First-principles data

Formula  Space group  System  Functional  Remark  Result  experimental value
ordered Sc0.6Al0.4N  C2/m  (100) surface, 13.2 Å film  r2SCAN meta-GGA  doubtful: it includes the strain energy of another functional's geometry  surface formation energy 3.16 J/m²  -
Pt3SSe5  Cm  isolated sheet, 1 layer  PBE+D3(BJ)  -  mean NN distance 2.475 Å; vertical distance between the top and bottom atoms 2.762 Å; lattice parameter a 3.675 Å; lattice parameter b 19.10 Å  -
GeTe (germanium monotelluride)  Ibam  -  HSE06 hybrid DFT  doubtful: the step to a band edge, which was taken from another method's bands, may not hold here  calculated minimum direct energy gap 0.568 eV  -
Nowotny–Juza lithium zinc nitride  -  (110) surface, 10.3 Å film  GGA-PBE  doubtful: it includes the strain energy of another functional's geometry  surface formation energy 0.97 J/m²  -
Sc2TiSiO7  Cm  -  HSE03  doubtful: it includes the strain energy of another functional's geometry  alloy formation enthalpy from the C2/m parent compounds Sc2Si2O7 and Sc2Ti2O7 9.930 meV per atom  -
ordered ZnS0.6Se0.4  R3m  (11-20) surface, 5.8 Å film  PBE+D3  -  ionisation energy 6.06 eV  -
Mo3NbSe8  Pmm2  neutral Va_Mo (site 3 of 3), 24-atom cell, from the pure elements  r2SCAN+D3(BJ)  -  energy of formation 5.57 eV  -
Al2SiO5  Cmcm  -  GGA-PBEsol  -  formation enthalpy -2.93 eV atom⁻¹  Al2SiO5 (sillimanite, Pnma): formation enthalpy = -623.7 kcal/mol (291 K)
Al2NiRh  P4/mmm  (110) surface, 6.2 Å film  r2SCAN meta-GGA  -  calculated band gap E_g 0.00 eV  -
Ru2LaAs2  I4/mmm  (100) surface, 4.2 Å film  PET-OMAD-S (machine-learned potential)  -  surface formation energy 1.30 J/m²  -
ZrCs2PAs  Immm  -  r2SCAN+SOC  doubtful: it includes the strain energy of another functional's geometry  formation enthalpy -0.38 eV atom⁻¹  -
Ga2RuLi  Fm-3m  (110) surface, 4.3 Å film  GGA-PBE  -  mean NN distance 2.562 Å; vertical distance between the film's topmost and bottommost nuclei 2.835 Å; smallest interatomic separation 2.488 Å  -
thortveitite-type cadmium pyrovanadate  -  -  GGA-PBEsol  -  V/N 14.0 Å³/atom  Cd2V2O7 (P-1): volume = 12.79 Å³/atom (296 K, diffraction)
2H-tantalum(IV) sulfide  P6_3/mmc  isolated sheet, 4 layers  PBE+D3(BJ)  -  mean NN distance 2.469 Å; vertical distance between the top and bottom atoms 20.76 Å; mean interlayer distance 5.871 Å  -
AlGaO3  R-3  (10-11) surface, 8.1 Å film  DFT-LDA  doubtful: it includes the strain energy of another functional's geometry  surface formation energy 2.30 J/m²  -
CaBe2AsP  C2/m  -  r2SCAN meta-GGA  doubtful: it includes the strain energy of another functional's geometry  formation enthalpy -0.80 eV atom⁻¹  -